Calculated properties

According to r²SCAN+D3(BJ), SiSe2F5 (space group C2/m, #12) has a ΔH_f of -2.33 eV atom⁻¹.
According to hybrid DFT (HSE06), Nb7Cu (space group P4/mmm) has a volume of 17.2 Å^3/atom.
According to DFT (r2SCAN), Ba2Ag2SeTeF2 (space group P4mm) (remark: without LO-TO splitting) has a highest Γ-point phonon frequency of 255 cm^-1.
According to DFT (PBEsol), TiAgAl6 (space group P4/mmm, #123) (remark: without LO-TO splitting) has a highest Γ-point phonon frequency of 318 cm^-1.
According to GFN1-xTB (tight binding), Mo3S3Se2Te (space group P3m1, #156) (+0.8% [1-100] uniaxial strain) (remark: doubtful: it relaxed to a cell whose proportions differ from the given one's by over 8%) has a minimum optical phonon frequency ω_min at the Γ point (imaginary modes negative) of 18.98 cm^-1.
According to SevenNet-l3i5 (machine-learned potential), PdPtSb2 (space group P-3m1, #164) has a ΔH_f of -0.45 eV atom⁻¹.
According to DFT (r2SCAN), HfAu4 (space group I4/m, #87) (-0.5% [001] uniaxial strain) has a unit cell dimension a of 6.671 Å, a length of lattice vector c of 4.004 Å, a ρ_calc of 18.01 g/cm^3, a mean nearest-neighbour distance of 2.850 Å, a shortest Hf–neighbor distance in the first coordination shell of 2.894 Å and a distance from Hf to its farthest first-shell neighbor of 2.964 Å.
At the r²SCAN+rVV10 level, AlB3N4 (space group Cm, #8) (+1.6% [100] uniaxial strain) shows an E_strained − E_unstrained of 1.179 meV per atom and a tension-positive uniaxial stress of 3.200 GPa.
According to MACE-MPA-0 (machine-learned potential), BaSr2Sc3Sn3H3 (space group R32, #155) has a ΔH_f of -0.52 eV atom⁻¹.
According to DFT-LDA, MgYPdCu (space group F-43m, #216) has a bulk modulus B of 98 GPa.
At the HSE06+D3 level, IrSF (space group R3m) shows a unit cell dimension a of 3.338 Å, a length of lattice vector c of 14.96 Å, a ρ_calc of 8.398 g/cm^3, a mean nearest-neighbour distance of 2.246 Å and an average distance between S and its 3 nearest neighbours of 2.243 Å.
At the DFT (PBEsol) level, Nb2WSi6 (space group C222, #21) shows a resistivity ρ at 300 K of 41.0 uOhm cm.
According to PET-OMat-S (machine-learned potential), NiSbTe (space group Pmn21) has a ΔH_f of -0.22 eV atom⁻¹.
At the DFT-LDA level, Ag4Al4S5O3 (space group P1, #1) shows a ΔH_f of -1.30 eV atom⁻¹.
According to DFT-LDA, ordered ZrIn0.5Al0.5 (space group P4/mmm, #123) (+1% biaxial (100) strain at constant perpendicular cell length) (remark: without LO-TO splitting) has a highest Γ-point phonon frequency of 304 cm^-1.
At the HSE06+D3(BJ) level, selenium tetrafluoride (space group P2_1, #4) (at a pressure of 0.5 GPa) (remark: doubtful: it relaxed to a cell whose proportions differ from the given one's by over 8%) shows a volume of 15.8 Å^3/atom.
At the DFT (PBEsol) level, beta-Sn (space group I41/amd) (remark: without LO-TO splitting) shows a highest Γ-point phonon frequency of 132 cm^-1. Experiment gives it a highest zone-centre phonon of 125.1 cm⁻¹ (beta-Sn, body-centred tetragonal, 300 K, Raman scattering).
According to PET-OMAD-S+D3(BJ) (machine-learned potential), In2GeS (space group I-42d) has an elastic stiffness c44 of 25.96 GPa, a max. Γ phonon freq. (computed cell) of 255.6 cm^-1, a Voigt-Reuss-Hill Poisson ratio ν_VRH of 0.340, a longitudinal acoustic velocity (polycrystalline average) of 3.864 km s⁻¹, an isotropic aggregate V_S of 1.901 km s⁻¹ and a Debye temperature from elastic constants of 212.7 K.
At the PET-OMAD-S (machine-learned potential) level, ordered Mg0.25Hg0.75Te (space group P-43m, #215) shows a ΔH_f of -0.30 eV atom⁻¹.
According to DFT (r2SCAN), TiTa3Nb4 (space group P4/mmm) has a ΔH_f of 0.03 eV atom⁻¹.
At the MS-PBEl level, In4NAs2Bi (space group I-4, #82) (remark: doubtful: it includes the strain energy of another functional's geometry) shows a ΔH_f of 0.06 eV atom⁻¹.
According to SevenNet-0 (machine-learned potential), PbLaZnNbO6 (space group R3) has a volume of 13.6 Å^3/atom.
According to DFT (PBEsol), RuPd2PtGe2 (space group P-4m2, #115) has an average DOS within approximately ±0.4 eV of the Fermi level of 0.757 states/eV per atom and a max. Γ phonon freq. (computed cell) of 294.6 cm^-1.
According to r²SCAN+rVV10, 2H-SnS2 (space group P-3m1) (-1.5% biaxial strain in the (0001) plane) has a volume of 22.6 Å^3/atom.